Simulation summary

At the PET-OMAD-S (machine-learned potential) level, yttrium scandium indium nitride (YSc2InN4) [I4/mmm, tetragonal] shows a volume per atom of 12.4 Å3/atom.

According to r²SCAN, VAl2 [P6/mmm] has a volume per atom of 14.5 Å3/atom.

According to GFN1-xTB (tight binding), tin silicide (SnSi2) [Imm2, orthorhombic] has a volume per atom of 25.0 Å3/atom.

According to vdW-DF-cx, ordered Ge0.5Si0.5O2 [Cmmm, orthorhombic] has a volume per atom of 8.8 Å3/atom.

At the r²SCAN level, indium iron fluoride (InFeF6) [P-1, triclinic] (-1% uniaxial strain along [11-20]) shows a volume per atom of 13.5 Å3/atom.

According to r²SCAN, scandium oxide (ScO2) [Immm, orthorhombic] has a volume per atom of 11.0 Å3/atom.

According to r²SCAN, YZnSn2 intermetallic [P4/nmm, tetragonal] (+0.5% biaxial strain in the (001) plane) has a volume per atom of 23.4 Å3/atom.

At the rVV10 level, Cu3Co [Pmmm] shows a volume per atom of 11.9 Å3/atom.

Experimentally, unstrained TiS2 (P-3m1) has a volume of 19.14 Å³/atom (diffraction). According to DFT-LDA, 1T-TiS2 [P-3m1, trigonal] (+1% uniaxial strain along [11-20]) has a volume per atom of 17.4 Å3/atom.

According to r²SCAN, YScZn2 intermetallic [P4/mmm, tetragonal] has a volume per atom of 20.5 Å3/atom.

At the MACE-MPA-0 (machine-learned potential) level, RhCu2In [P4/mmm] shows a volume per atom of 14.7 Å3/atom.

In the lab, CuInS2 (I-42d) shows a volume of 21.04 Å³/atom (diffraction). According to PET-OMAD-S (machine-learned potential), CuInS2 [Pmn21] has a volume per atom of 20.9 Å3/atom.

Measurements on unstrained Ba (Im-3m) find a volume of 62.50 Å³/atom (5 K, diffraction). At the mBEEF level, bcc Ba (-3% biaxial strain in the (001) plane) shows a volume per atom of 65.5 Å3/atom.

Experiment gives MgO (Fm-3m) a volume of 9.35 Å³/atom (300 K, diffraction). At the optB88-vdW level, magnesium oxide (MgO) [P4_2/mnm, tetragonal] shows a volume per atom of 12.5 Å3/atom.

At the PET-MAD-S 1.6 (machine-learned potential) level, Fr2AsOCl5 [I4mm] shows a volume per atom of 29.0 Å3/atom.

According to N12-SX, cadmium aluminum indium sulfide (CdAlInS4) [I-4, tetragonal] has a volume per atom of 24.9 Å3/atom.

According to TM, lithium lead bromide (Li2PbBr4) [C2/m, monoclinic] (remark: doubtful: it relaxed to a cell whose proportions differ from the given one's by over 8%) has a volume per atom of 28.1 Å3/atom.

At the r²SCAN level, lanthanum rhodium germanide (LaRhGe3) [I4mm, tetragonal] shows a volume per atom of 19.9 Å3/atom.

At the r²SCAN level, VNiIrPt intermetallic [Pmmm, orthorhombic] (remark: doubtful) shows a volume per atom of 13.3 Å3/atom.

According to MS-PBEl, MgScHf2N [P4/mmm] has a volume per atom of 17.9 Å3/atom.

According to r²SCAN, Hf2WPt intermetallic [Fm-3m, cubic] has a volume per atom of 17.9 Å3/atom.

When C2HgN2 (I-42d) is measured, the volume is 20.90 Å³/atom (diffraction). According to PET-OMAD-S+D3(BJ) (machine-learned potential), C2HgN2 [I-42d] has a volume per atom of 20.1 Å3/atom.

Measurements on SiO2 (P3121) find a volume of 12.58 Å³/atom (diffraction). According to SCAN, pyrite-type SiO2 [Pa-3, cubic] has a volume per atom of 7.3 Å3/atom.

At the MS-PBEl level, ordered NbAs0.25P0.75 [Pmm2, orthorhombic] (-3% biaxial strain in the (001) plane) shows a volume per atom of 15.7 Å3/atom.